Simulation summary

cubic calcium hafnium oxide Ca₆HfO₈ (space group Fm3̄m, no. 225) was studied in r²SCAN, where its electronic permittivity by r2SCAN equals 3.39. hexagonal Zr₂N₂Se (space group P6₃/mmc, no. 194) was studied in r²SCAN, where its electronic permittivity by r2SCAN equals 9.33. Within r²SCAN, Mg3HgTe4 (space group I-42m) is found to have an electronic permittivity by r2SCAN of 6.15. K2UTeO7 (space group P21/c) was studied in r²SCAN, where its electronic permittivity by r2SCAN equals 3.51. bridgmanite (MgSiO₃) (space group Pnma, no. 62) was studied in r²SCAN, where its electronic permittivity by r2SCAN equals 3.18. Measurements on MgSiO3 (Pbca) find an electronic permittivity of 2.76 (along a, 60 K, polarised infrared reflectance). Ga2SiTe (space group I-42d) was studied in r²SCAN, where its electronic permittivity by r2SCAN equals 12.23. Within r²SCAN, ZrMoO5 (space group C2/c) is found to have an electronic permittivity by r2SCAN of 3.56. monoclinic lanthanum bismuth titanium oxide LaBi₃Ti₃O₁₂ (space group Pc, no. 7) was studied in r²SCAN, where its electronic permittivity by r2SCAN equals 6.06. Within r²SCAN, cubic SrSnO₃ (space group Pm3̄m, no. 221) is found to have an electronic permittivity by r2SCAN of 3.87. chalcopyrite AgInSe₂ was studied in r²SCAN, where its electronic permittivity by r2SCAN equals 8.46. Experiment gives AgInSe2 (I-42d) an electronic permittivity of 7.2 (298 K). Within r²SCAN, orthorhombic BaSi₂ is found to have an electronic permittivity by r2SCAN of 10.51. BaSrLa4O8 (space group Pmc21) was studied in r²SCAN, where its electronic permittivity by r2SCAN equals 4.19. InAlSb2 (space group P-4m2) was studied in r²SCAN, where its electronic permittivity by r2SCAN equals 11.98. Within r²SCAN, Na2Ti3O7 (space group P21/m) is found to have an electronic permittivity by r2SCAN of 4.18. Within r²SCAN, tetragonal magnesium aluminum tin nitride MgAl₂SnN₄ (space group I4̄2m, no. 121) is found to have an electronic permittivity by r2SCAN of 4.90. Within r²SCAN, triclinic In₂TeS₅ (space group P1, no. 1) is found to have an electronic permittivity by r2SCAN of 6.27. tetragonal ZnIn₂GeN₄ (space group I4̄2m, no. 121) was studied in r²SCAN, where its electronic permittivity by r2SCAN equals 7.04. rhombohedral indium aluminum oxide In₃AlO₆ (space group R3̄, no. 148) was studied in r²SCAN, where its electronic permittivity by r2SCAN equals 3.99. Within r²SCAN, MgIn2S4 (space group Fd-3m) is found to have an electronic permittivity by r2SCAN of 5.61. Within r²SCAN, cubic yttrium gold antimonide Y₃Au₃Sb₄ (space group I4̄3d, no. 220) is found to have an electronic permittivity by r2SCAN of 22.46. LiAsN2 (space group Pna21) was studied in r²SCAN, where its electronic permittivity by r2SCAN equals 4.61. tetragonal silver cadmium indium sulfide Ag₂CdIn₂S₅ (space group I4̄2d, no. 122) was studied in r²SCAN, where its electronic permittivity by r2SCAN equals 6.37. rhombohedral bismuth uranium oxide Bi₆UO₁₂ (space group R3̄, no. 148) was studied in r²SCAN, where its electronic permittivity by r2SCAN equals 5.52. Within r²SCAN, MgZn2O3 (space group Cmc21) is found to have an electronic permittivity by r2SCAN of 3.62.